Calculated properties

1. Sn2TiO4 in P4_2/mbc, No. 135, compare: mixture: RPBE band gap in RPBE 1.27 eV [measured: optical gap 1.5 eV (roughly, the onset of the photovoltage, at an unstated temperature, by surface photovoltage spectroscopy, on a powder)]
2. Sc2CaO4 in Pnma, No. 62, compare: mixture: RPBE band gap in RPBE 3.56 eV
3. InAu2Sc in Fm-3m, No. 225, compare: mixture: RPBE band gap in RPBE 0.00 eV
4. ZrTaN in P4/nmm, compare: mixture: RPBE band gap in RPBE 0.00 eV
5. Mg13Pt2 in P-1, compare: mixture: RPBE band gap in RPBE 0.00 eV
6. Pd5Sn2 in Ibam, compare: mixture: RPBE band gap in RPBE 0.00 eV